DFT results

At the r²SCAN+rVV10 level, Li2Tl2GeTe4 (space group Ibam) shows a volume of 31 Å3/atom.
According to r2SCAN, tetragonal Al2CuLiTe4 (space group I-4) has a volume of 29 Å3/atom.
According to r2SCAN, tetragonal IrTa4 (space group I4/m) has a volume of 17 Å3/atom.
At the r²SCAN+rVV10 level, monoclinic ScLuO2I2 (space group C2/m) shows a volume of 24 Å3/atom.
At the HSE06 level, LaAsTe (space group Pnma) shows a volume of 28 Å3/atom. Measurements on it find a volume of 28.05 Å³/atom (153 K, diffraction).
According to r2SCAN, orthorhombic MgOHF (space group Pnma) has a volume of 9 Å3/atom. Measurements on MgOHF (Pnma) find a volume of 9.10 Å³/atom (diffraction).
At the HSE06 level, orthorhombic BeBa2P2 (space group Ibam) shows a volume of 27 Å3/atom.
According to r²SCAN+rVV10, CaHg3 (space group P63/mmc) has a volume of 24 Å3/atom.
According to r²SCANh, tetragonal Sn15Be16ReAs32 (space group P-4) has a volume of 22 Å3/atom.
According to r²SCAN+U+rVV10, WO3 (space group P4/nmm) has a volume of 14 Å3/atom. In the lab, WO3 (P4/nmm) shows a volume of 13.83 Å³/atom (diffraction).
According to r2SCAN, orthorhombic Ni4Ca3Ge4 (space group Immm) has a volume of 18 Å3/atom.
At the r²SCAN+rVV10 level, orthorhombic UK4TeO8 (space group Cmmm) (ISPIN = 1) shows a volume of 16 Å3/atom.
At the r2SCAN level, rhombohedral GaHf4C2 (space group R-3m) shows a volume of 16 Å3/atom.
According to HSE06, pyrochlore Pt2Bi2O7 has a volume of 13 Å3/atom. When Pt2Bi2O7 (Fd-3m) is measured, the volume is 12.68 Å³/atom (diffraction).
At the r2SCAN level, tetragonal Ir4Ni5 (space group I4/mmm) shows a volume of 12 Å3/atom.
According to r2SCAN, MgSc2O4 (space group Fd-3m) has a volume of 12 Å3/atom.